Si_P in SnMgP2O8 in C2/m (1 out of 6) was studied in HSE06, where its computed maximum gap around the Fermi energy equals 2.849 eV, its computed E_LUMO − E_HOMO equals 2.272 eV, its net spin magnetic moment per cell equals 1 μ_B and its largest single-site spin moment (m_max) equals 0.700 μ_B.
Within r²SCAN, Zn6Cd5MgS9Se3 in Cm (near configuration) is found to have a computed maximum gap around the Fermi energy of 1.127 eV and a computed E_LUMO − E_HOMO of 1.127 eV.
Within HSE06, a neutral Ge vacancy (next to 2 S, 2 Se and 2 Te) in Ge6SSeTe4 in Pm (24-atom cell) is found to have a computed maximum gap around the Fermi energy of 0.583 eV and a computed E_LUMO − E_HOMO of 0.000 eV.
Y substituting for Mg in geikielite (MgTiO3) in R-3 (1 in 8) was studied in r²SCAN, where its computed maximum gap around the Fermi energy equals 3.724 eV and its computed E_LUMO − E_HOMO equals 0.263 eV. Experiment gives undoped MgTiO3 (R-3) a band gap of 3.7 eV (298 K).
Within r²SCAN, TiZr2Pb3O9 in P3m1 is found to have a computed maximum gap around the Fermi energy of 3.218 eV and a computed E_LUMO − E_HOMO of 3.218 eV.
Mg_Li (9-fold site) in LiP in P2_1/c (1 out of 32) was studied in GGA-PBEsol, where its computed maximum gap around the Fermi energy equals 0.662 eV and its computed E_LUMO − E_HOMO equals 0.000 eV.
Within TASK, Ga5InSb6 in P2 is found to have a computed maximum gap around the Fermi energy of 0.554 eV and a computed E_LUMO − E_HOMO of 0.554 eV.
Ca2MoO5 in C2 was studied in SCAN+rVV10, where its computed maximum gap around the Fermi energy equals 3.430 eV and its computed E_LUMO − E_HOMO equals 3.430 eV.
Neutral H_i in TiIn3Y3S8 in R-3m (30-atom supercell) was studied in r²SCAN, where its computed maximum gap around the Fermi energy equals 0.204 eV and its computed E_LUMO − E_HOMO equals 0.000 eV.
Zn_In (site 1 of 5) in Ga2In5P5As2 in Cm (1 out of 15) was studied in HSE06 (remark: doubtful), where its computed maximum gap around the Fermi energy equals 1.004 eV.
K substituting for Y in M-YTaO4 in C2/c (1 in 8) was studied in HSE06, where its computed maximum gap around the Fermi energy equals 3.088 eV, its computed E_LUMO − E_HOMO equals 2.218 eV, its net spin magnetic moment per cell equals 2 μ_B and its largest single-site spin moment (m_max) equals 0.702 μ_B. When undoped YTaO4 (C2/c) is measured, the band gap is 5.0 eV (transmittance).
Within HSE06, NiO in R-3m is found to have a computed maximum gap around the Fermi energy of 4.508 eV, a computed E_LUMO − E_HOMO of 4.508 eV and a largest single-site spin moment (m_max) of 1.700 μ_B. In the lab, it shows a band gap of 4.0 eV (powder, O K-edge x-ray emission and absorption) and an ordered moment of 2 μB (rhombohedral, for Ni, neutron diffraction).
Ge_P in yavapaiite-type HfBaP2O8 (1 out of 6) was studied in r2SCAN+D3(BJ), where its computed maximum gap around the Fermi energy equals 4.865 eV and its computed E_LUMO − E_HOMO equals 0.835 eV.
Within LDA, corundum-type In2O3 in R-3c is found to have a computed maximum gap around the Fermi energy of 1.055 eV and a computed E_LUMO − E_HOMO of 1.055 eV. As measured, it has an optical gap of 3.7 eV (corundum (α)).
Neutral v_Ba (9-fold site) in Cu2Mg2Ba3Sb4 in P-3m1 (44-atom supercell) was studied in HSE06 (remark: doubtful: the k-mesh, or the interpolation on it, may be too coarse), where its computed maximum gap around the Fermi energy equals 0.568 eV.
Within HSE06, neutral v_Pb in TaAlPb2O6 in Fm-3m (30-atom supercell) is found to have a computed maximum gap around the Fermi energy of 2.379 eV and a computed E_LUMO − E_HOMO of 1.190 eV.
Al_B (site 1 of 2) in β-SnB4O7 (1 out of 16) was studied in HSE06, where its computed maximum gap around the Fermi energy equals 4.783 eV and its computed E_LUMO − E_HOMO equals 4.783 eV.
Neutral N_i in CdCsN3O6 in R3 (33-atom supercell) was studied in GW (G0W0@r2SCAN) (remark: doubtful), where its computed maximum gap around the Fermi energy equals 2.750 eV.
La_Sr in Sr4GeS5 in I4 (1 out of 16) was studied in GGA-PBEsol (remark: doubtful: the cells may differ in a second way, such as a distortion that only some of them made, so their differences needn't come from the stated change), where its computed maximum gap around the Fermi energy equals 2.008 eV and its computed E_LUMO − E_HOMO equals 0.000 eV.
Within GGA-PBEsol, Cu_Al in beta-TiAl2O5 (1 out of 12) (remark: doubtful: the cell isn't fully relaxed) is found to have a computed maximum gap around the Fermi energy of 2.006 eV and a computed E_LUMO − E_HOMO of 0.429 eV.
Within EV93, delafossite AlAgO2 in R-3m is found to have a computed maximum gap around the Fermi energy of 1.688 eV and a computed E_LUMO − E_HOMO of 1.688 eV. As measured, it has an optical gap of 3.6 eV (powder, diffuse reflectance).
A sheet of SnBiSbTe4 was studied in HSE06, where its computed maximum gap around the Fermi energy equals 0.952 eV and its computed E_LUMO − E_HOMO equals 0.952 eV.
As substituting for S in MgCdSTe in I212121 (1 in 8) was studied in HSE06, where its computed maximum gap around the Fermi energy equals 0.903 eV, its computed E_LUMO − E_HOMO equals 0.767 eV, its net spin magnetic moment per cell equals 1 μ_B and its largest single-site spin moment (m_max) equals 0.328 μ_B.
Pt2HfS3Se3 in P3m1 was studied in rVV10, where its computed maximum gap around the Fermi energy equals 0.210 eV and its computed E_LUMO − E_HOMO equals 0.210 eV.